Calculated properties

crystal & symmetry & system & theory & remark & result & measured \\
\hline
half-Heusler MnPdSb & F-43m & AFM stacking of FM (111) layers & PBE & - & density of states within about 0.4 eV of the Fermi level 0.532 states/eV per atom; largest spin moment on one atom 3.978 μB; energy relative to the ferromagnetic start 162.0 meV per Mn atom & MnPdSb (F-43m): ordered moment 3.95 μB (for Mn, XMCD sum rules) \\
MgCdZnO$_{3}$ & P2$_{1}$ & -1.5% (001) biaxial strain & r2SCAN & - & longest distance from Mg to its first shell of neighbours 1.980 Å; strain normal to the (001) plane 2.301 % & - \\
chalcopyrite copper indium diselenide & - & - & PBE & - & volume 25.4 Å³/atom & volume 24.29 Å³/atom (diffraction) \\
HfZr2WC4 & Cm & - & PBEsol & - & density of states within about 0.2 eV of the Fermi level 0.296 states/eV per atom & - \\
BNbSi$_{2}$ & R3m & under an applied pressure of 8 GPa & MACE-MPA-0 (machine-learned potential) & doubtful: it relaxed to a cell whose proportions differ from the given one's by over 8% & volume 12.5 Å³/atom & - \\
ordered BeTe$_{0.5}$S$_{0.5}$ & P-4m2 & - & AM05 & - & theoretical smallest direct gap 1.740 eV & - \\
ScYAl2N4 & P2/m & -1.5% biaxial strain in the (010) plane & SevenNet-0+D3(BJ) (machine-learned potential) & - & volume 10.5 Å³/atom & - \\
CaAgOF & P4/nmm & - & SevenNet-0 (machine-learned potential) & - & lowest optical phonon at the zone centre (negative if imaginary) -170.4 cm⁻¹ & - \\
PbGe$_{7}$ & P3m1 & - & GFN1-xTB (tight binding) & - & elastic constant C33 109.3 GPa; elastic constant C44 21.36 GPa & - \\
LiPt$_{4}$Au$_{2}$Cd & Pmmm & +2.4% (001) biaxial strain, out-of-plane dimension fixed & PBE & - & density of states within about 0.2 eV of the Fermi level 0.510 states/eV per atom; energy relative to the unstrained cell 18.78 meV/atom; mean in-plane stress, positive in tension 7.089 GPa & - \\
rutile NbO2 & P42/mnm & - & PBE & - & volume 12.0 Å³/atom & NbO2 (I41/a): volume 11.68 Å³/atom (diffraction) \\
hexagonal dicobalt germanide & - & - & LAK & doubtful: it includes the strain energy of another functional's geometry & formation energy 0.33 eV/atom & - \\